Computed values

crystal  space group  system  method  remark  result  experimental value
hexagonal ZnTe  P63mc, No. 186  -  PET-MAD-S 1.6 (machine-learned potential)  -  c44 20.00 GPa; Poisson's ratio (Voigt–Reuss–Hill average) 0.281; longitudinal sound speed in the polycrystalline material 3.750 km s⁻¹; polycrystalline transverse sound velocity 2.069 km s⁻¹; θ_D from elastic constants 224.7 K  ZnTe (F-43m): Poisson's ratio 0.3 (isotropic average of measured elastic constants), longitudinal speed of sound 3.8 km/s (298 K), Debye temperature 222 K
CdGa4As4Se  R3m, No. 160  -  DFT (r2SCAN)  -  E_f -0.49 eV/atom  -
Ca2Cd3Cu2  C2/m, No. 12  +1.6% (001) biaxial strain  BLYP  -  density of states within about 0.2 eV of the Fermi energy 0.475 states/eV per atom  -
In3GaAl2As6  C222  -  SevenNet-l3i5 (machine-learned potential)  -  lowest q = 0 optical phonon frequency ν_opt (minus sign if imaginary) 56.91 cm^-1  -
Ru2NiCu2Al5  Cm, No. 8  -  optB86b-vdW  -  density of states within about 0.2 eV of the Fermi energy 0.427 states/eV per atom  -
ZrSnPt3Se10  P3m1, No. 156  -  r2SCAN+rVV10  -  lattice parameter along the a axis 3.757 angstrom; unit-cell parameter c 28.10 angstrom; volumetric mass density 7.662 g/cm³; average distance from each atom to its closest neighbor 2.588 angstrom  -
BaSrCuAsO  Cm  -  sX-LDA  doubtful: it includes the strain energy of another functional's geometry  relative energy vs. the Pm ordering with 57% heteroatomic pairs 3.947 meV per atom  -
MgSiN2  Cm, No. 8  -  evGW0@r2SCAN  -  calculated E_g 4.24 eV  MgSiN2 (wurtzite-type superstructure, orthorhombic, Pna21): band gap 5.6 eV (powder, X-ray absorption and emission spectroscopy)